DFT results

1. SiGe (Cm), -1.6% biaxial strain in the (010) plane: Tersoff (force field) (remark: without LO-TO splitting) highest optical phonon frequency at Γ 530 cm^-1; vs observed: Si0.5Ge0.5 (diamond-type random alloy, Fd-3m): highest zone-centre phonon 490 cm⁻¹ (film, 300 K, Raman scattering)
2. ScNbO4 (P2_1): PBEsol+U (remark: doubtful) directionally averaged hole effective mass (harmonic mean) 3.111 mₑ
3. NaI (Fm-3m): PW91 directionally averaged hole effective mass (harmonic mean) 0.812 mₑ
4. Cu3SbSe4 (R3m), external pressure of 3 GPa: PBE computed band gap 0.00 eV; vs observed: Cu3SbSe4 (I-42m) at ambient pressure: band gap 0.31 eV (298 K)
5. Fe3Co5 (Pmm2), -0.75% uniaxial strain along [001]: MACE-MPA-0 (machine-learned potential) average volume per atom 11.5 Å³/atom
6. NbZrO4 (P-4m2): PBEsol average volume per atom 10.7 Å³/atom
7. Ge3C (P-4m2): PBEsol (remark: without LO-TO splitting) highest optical phonon frequency at Γ 582 cm^-1
8. Ga7P2As5 (R3m): PBE average volume per atom 22.9 Å³/atom
9. LiFeSbO4 (Pnma): PET-OMat-S (machine-learned potential) (remark: not the ground state; without LO-TO splitting) highest optical phonon frequency at Γ 759 cm^-1
10. Cu3Au-type Ag3Au: PBE+D3(BJ) average volume per atom 16.9 Å³/atom
11. BiSbSe3 (Cm): PBE+D3(BJ) calculated density 7.038 g cm⁻³, ⟨dNN⟩ 2.724 Å, a 14.65 Å, unit cell dimension b 4.000 Å, lattice parameter c 9.163 Å, lattice parameter β (conventional cell) 93.99 °
12. In2AuGaP4 (Pmm2), -1.2% biaxial strain in the (100) plane: PBEsol a 4.074 Å, unit cell dimension b 8.104 Å, lattice parameter c 5.445 Å, calculated density 5.729 g cm⁻³, ⟨dNN⟩ 2.394 Å, shortest Ga–X distance (X in the first shell) 2.334 Å